First-principles data

Pb3ZrTi2O9 (space group P4/mmm) was studied in B3LYP, where its calculated lowest direct bandgap equals 3.365 eV.
TaW2 (space group Fmmm) (ε_biax = -2.4% in the (001) plane) was studied in MACE-MPA-0 (machine-learned potential), where its strain energy equals 31.33 meV per atom and its mean in-plane stress σ∥ (positive = tensile) equals -12.89 GPa.
Within r2SCAN, Al2AsSb (space group P-4m2) (remark: doubtful) is found to have an εs of 11.1.
Within Tersoff (force field), GeSi7 (space group R3) (ε_biax = +2.4% in the (0001) plane) is found to have a cell volume per atom of 19.2 Å³/atom.
Ni2AgInSb (space group P3m1) was studied in MACE-MPA-0 (machine-learned potential), where its Voigt–Reuss–Hill shear modulus equals 39.77 GPa, its Young's modulus (Voigt–Reuss–Hill average) equals 104.1 GPa, its elastic tensor component C11 equals 146.7 GPa, its elastic tensor component C12 equals 80.45 GPa, its elastic tensor component C13 equals 51.02 GPa and its elastic tensor component C33 equals 158.2 GPa.
Sn6Ge5Si (space group Cm) was studied in PBE, where its cell volume per atom equals 29.7 Å³/atom.
ZrSi4CGe4 (space group Imm2) was studied in r2SCAN, where its cell volume per atom equals 20.0 Å³/atom.
Within PBEsol, wurtzite AlAs ([11-20] axis strained uniaxially by -1.2%) is found to have an average strain perpendicular to the loading direction of 0.302 %.
Ba2RuNbO6 (space group P4/mmm) ([110] axis strained uniaxially by +2%) was studied in PBEsol, where its net spin moment equals 0.10 μB per atom.
Within LAK, YBi2 (space group Cmce) (remark: doubtful: it includes the strain energy of another functional's geometry) is found to have a ΔHf of -0.39 eV/atom.
Within HSE06, KScCd2F8 (space group Cm) ([010] axis strained uniaxially by +1.5%) is found to have a calculated lowest direct bandgap of 5.710 eV.
Within PBE+D3, α-Ge3N4 (remark: doubtful: it includes the strain energy of another functional's geometry) is found to have a ΔHf of -0.10 eV/atom. Measurements on Ge3N4 (phase not stated) find a formation enthalpy of -63 kJ/mol.
MnFePt2 (space group Pmmm) was studied in PET-OMat-S (machine-learned potential), where its ΔHf equals -0.29 eV/atom.
Within PBEsol, Fe2ZrSi2 (space group I4/mmm) (-1.2% biaxial strain in the (001) plane) is found to have a cell parameter a of 3.762 Å, a cell parameter along the c axis of 9.438 Å, a density ρ of 6.443 g/cm3, a mean distance to the closest neighbouring atom of 2.357 Å, a minimum distance from Fe to its nearest neighbors of 2.219 Å and a largest Fe–ligand distance in the first coordination shell of 2.219 Å.
Within GFN1-xTB (tight binding), Mo3ReS8 (space group Pmm2) ([100] axis strained uniaxially by +0.5%) is found to have a density of states N(E) averaged over approximately EF ± 0.4 eV of 0.236 states/eV per atom.
Within r2SCAN, Cs2HgSe2 (space group Pbam) is found to have a directionally averaged hole effective mass (harmonic mean) of 2.887 m₀.
Zr2Ti2Si3Ge (space group Pm) was studied in PBE, where its cell parameter a equals 5.220 Å, its b lattice parameter equals 3.708 Å, its cell parameter along the c axis equals 7.395 Å, its density ρ equals 5.392 g/cm3, its mean distance to the closest neighbouring atom equals 2.560 Å and its cell angle beta (conventional cell) equals 110.6 degrees.
Au2Ni3Sb2 (space group Cm) was studied in LDA, where its cell volume per atom equals 15.9 Å³/atom.
Within HSE06@PBE, Pb2LaTaO6 (space group Pmm2) (pressurized to 1.5 GPa) is found to have a calculated electronic band gap of 2.92 eV.
Within MACE-MPA-0 (machine-learned potential), trirutile ZnTa2O6 is found to have a cell volume per atom of 11.9 Å³/atom. When ZnTa2O6 (Pbcn) is measured, the volume is 11.32 Å³/atom (diffraction).
Cs2SnGeI6 (space group P4/m) (-1% uniaxial strain along [100]) was studied in PBEsol, where its cell parameter along the c axis equals 6.111 Å, its density ρ equals 4.737 g/cm3, its mean distance to the closest neighbouring atom equals 3.160 Å, its minimum distance from Ge to its nearest neighbors equals 2.924 Å, its largest Ge–ligand distance in the first coordination shell equals 3.055 Å and its average strain perpendicular to the loading direction equals 0.324 %.
MgZnO2 (space group P3m1) (+3.6% uniaxial strain along [0001], other dimensions held) was studied in GW (G0W0@PBE), where its calculated electronic band gap equals 3.20 eV. When Mg0.5Zn0.5O (alloy) is measured, the band gap is 4.5 eV (film).
Mg2ZnO3 (space group Immm) (ε_biax = -2.4% in the (010) plane) was studied in r2SCAN, where its calculated electronic band gap equals 3.85 eV.
Within PBE, SnSi2C3 (space group Cm) (ε_biax = +1.5% in the (001) plane) is found to have a largest Sn–ligand distance in the first coordination shell of 2.175 Å and an εzz (z normal to the (001) plane) of -0.437 %.
Within PBE+D3(BJ), Ga4Se3S (space group P3m1) is found to have a directionally averaged hole effective mass (harmonic mean) of 0.263 m₀.
CoPt4Pd3Si8 (space group Pm) was studied in LDA (remark: doubtful: it includes the strain energy of another functional's geometry), where its ΔHf equals -0.68 eV/atom.
Within PBE+D3(BJ), HfSnS2Te2 (space group P3m1) (ε_biax = -0.5% in the (0001) plane) is found to have a cell parameter a of 3.774 Å, a cell parameter along the c axis of 12.73 Å, a density ρ of 6.523 g/cm3, a mean distance to the closest neighbouring atom of 2.687 Å, a minimum distance from Hf to its nearest neighbors of 2.536 Å and a largest Hf–ligand distance in the first coordination shell of 2.536 Å.
tetragonal perovskite SrZrO3 (ε_biax = +2.4% in the (001) plane) was studied in PBEsol (remark: doubtful), where its strain energy equals 13.26 meV per atom.
Within r2SCAN, SbBP2 (space group P-4m2) is found to have a density of states N(E) averaged over approximately EF ± 0.2 eV of 0.303 states/eV per atom and a mean Fermi speed of 8.143 10⁵ m/s.
Within PBEsol, CoO (space group Cmc21) is found to have a cell volume per atom of 10.5 Å³/atom. In experiments on CoO (Fm-3m), the volume is 9.71 Å³/atom (diffraction).
Ge5C7 (space group Cm) (ε_biax = -2.25% in the (010) plane) was studied in r2SCAN, where its largest C–ligand distance in the first coordination shell equals 2.209 Å and its εzz (z normal to the (010) plane) equals 0.903 %.
layered Li2MnO3 (space group C2/m) (under biaxial strain of +3% in the (001) plane, other dimensions fixed) was studied in LDA (remark: doubtful), where its electron effective mass equals 4.12 m₀.